TASK predicts that SO3 (P21/c) has a computed band gap of 7.3 eV.

MACE-MPA-0 (machine-learned potential) predicts that K5AuBi2 intermetallic (R-3m) has a shear modulus (Hill average) of 5.42 GPa, a Young's modulus (Hill average) of 14.56 GPa, an elastic constant C11 of 26.94 GPa, an elastic constant C12 of 13.36 GPa, an elastic constant C13 of 6.38 GPa and an elastic constant C33 of 32.91 GPa.

PBEsol gives AuHg2InS4 (Pmn21) a computed band gap of 0.9 eV.

r²SCAN gives InAsSTe2 (Imm2) (remark: doubtful) a density of states within about 0.2 eV of the Fermi level of 0.335 states/eV per atom.

r²SCAN gives Y2FeAu (P4/mmm) (-1.5% biaxial strain in the (001) plane) (remark: doubtful) a density of states within about 0.2 eV of the Fermi level of 0.866 states/eV per atom, a mean Fermi velocity of 3.850 10⁵ m/s, a largest spin moment on one atom of 2.629 μB, an energy relative to the unstrained cell of 4.297 meV/atom and a mean in-plane stress, positive in tension of -1.935 GPa.

PBEsol predicts that potassium thallium lead bromide (KTlPb2Br6) (R3) has an electron effective mass of 0.69 electron masses.

HSE06 gives Y3FeMg5 intermetallic (P-62m) (remark: not the ground state) a magnetic moment of 0.4 μB per atom.

r²SCAN gives MnCoAl2 intermetallic (P4/mmm) a density of states within about 0.2 eV of the Fermi level of 0.574 states/eV per atom, a mean Fermi velocity of 4.149 10⁵ m/s, a spin polarisation near the Fermi level of -12.08 % and a largest spin moment on one atom of 3.094 μB.

r²SCAN predicts that SiGeS4 (I-4) (biaxially strained by -3% in the (100) plane) has a volume of 22 Å³ per atom.

HSE06 predicts that barium indium oxide (BaIn2O4) (P21/m) (biaxially strained by +1.6% in the (100) plane) has a computed band gap of 3.6 eV. Experiment gives unstrained BaIn2O4 (monoclinic, P21/c) a band gap of 2.8 eV (powder, diffuse reflectance).

HSE06 gives barium copper bismuth antimonide (Ba2Cu2BiSb) (P-4m2) a lowest optical phonon at the zone centre (negative if imaginary) of -39.43 cm⁻¹.

MS-PBEl predicts that CoAg2AuIn2 intermetallic (P3m1) (keeping the CoAg2CuIn2 lattice) has a density of states within about 0.2 eV of the Fermi level of 0.281 states/eV per atom, a spin polarisation near the Fermi level of -17.66 % and a largest spin moment on one atom of 1.813 μB.

mBEEF gives Zn2SiTe4 (I-42m) a formation energy of -0.3 eV per atom.

r²SCAN predicts that Zr2Nb2Ta4SiGe3 (I4mm) (-0.8% uniaxial strain along [001]) has a volume of 18 Å³ per atom.

OFR2 gives manganese gold nitride (Mn3AuN) (P-4m2) a magnetic moment of 0.0 μB per atom.

r²SCAN predicts that Ca3Sc3Si2TaO14 (P321) (remark: doubtful) has an electron effective mass of 4.77 electron masses.